Computed values

At the r²SCAN+rVV10 level, trigonal CsTa3O12Se2 (space group P-3m1, #164) shows an average volume per atom of 15.3 Å^3/atom. Experimentally, CsTa3O12Se2 (P-3m1) has a volume of 15.47 Å³/atom (293 K, diffraction).
At the RPBE level, SnNb2C MAX phase (space group P63/mmc, #194) shows a bulk modulus B0 of 153 GPa. In the lab, it shows a bulk modulus of 180 GPa (211 MAX phase, hexagonal, powder, 300 K, high-pressure synchrotron XRD in DAC).
At the r²SCAN0 level, wurtzite CdS (space group P63mc, #186) (remark: the highest polar mode's) shows a Γ-point TO mode frequency of 237 cm-1. Measurements on it find a zone-centre TO phonon of 235 cm⁻¹ (wurtzite, E1, bulk, Raman spectroscopy).
At the HSE06+D3 level, cubic NbN shows a unit-cell parameter a of 4.336 angstrom. Measurements on NbN (Fm-3m) find a = 4.385 Å (cubic, combustion-synthesized powder).
According to r²SCANh, tetragonal InCuTe2 (space group I-42d, #122) has a bulk modulus B0 of 50 GPa. Experimentally, InCuTe2 (I-42d) has a bulk modulus of 45.4 GPa (chalcopyrite).
At the PBE0 level, CoSb2O6 (space group P42/mnm) shows a computed smallest direct band-gap energy Eg,dir of 2.74 eV. As measured, it has an optical gap of 1.82 eV (powder, UV-visible spectroscopy).
According to DFT-LDA, rock-salt AgBr has a bulk modulus B0 of 63 GPa. When it is measured, the bulk modulus is 40.6 GPa (rock salt, 298 K, adiabatic, ultrasonic pulse).
At the HSE06+D3 level, orthorhombic RhGe (space group Pnma, #62) shows a unit-cell parameter a of 5.623 angstrom, a unit cell dimension b of 3.159 angstrom and a cell parameter along the c axis of 6.415 angstrom. Experimentally, it has a = 5.704, b = 3.215, c = 6.504 Å (orthorhombic MnP-type, Pnma setting, single crystal X-ray diffraction, on the paper's own axes).
According to optB86b-vdW, L21 SnMnPd2 has an average volume per atom of 16.1 Å^3/atom. Experimentally, it has a volume of 16.25 Å³/atom (diffraction).
According to r²SCAN+D4, fluorite-type SrCl2 has a polycrystalline shear modulus G of 15.4 GPa, an aggregate Young's modulus of 40.8 GPa, a Poisson's ratio of a randomly oriented polycrystal of 0.325, a c11 of 75.9 GPa, a c12 of 20.2 GPa and a c13 of 20.2 GPa. Experiment gives SrCl2 (Fm-3m) a shear modulus of 16.1 GPa (fluorite), a Poisson's ratio of 0.313 (fluorite, single crystal, 300 K, isotropic Hill average from single-crystal elastic constants, ultrasonic pulse), a C11 of 70.2 GPa (195 K, ultrasonic pulse echo) and a C12 of 16.4 GPa.
At the revPBE+D3 level, orthorhombic Li2SiO3 (space group Cmc21, #36) shows a unit-cell parameter a of 9.304 angstrom, a unit cell dimension b of 5.333 angstrom and a cell parameter along the c axis of 4.655 angstrom. When it is measured, a = 9.394, b = 5.404, c = 4.649 Å (298 K, diffraction, on the paper's own axes).
At the hybrid DFT (HSE06) level, rock-salt RbBr (space group Fm-3m, #225) (geometry: r2SCAN-rVV10) (remark: on the structure from r²SCAN+rVV10, of the electrons alone, at long wavelengths) shows an index of refraction of 1.56 and a birefringence of 0.000. Experiment gives it a refractive index of 1.5483 (rock-salt, at 656 nm).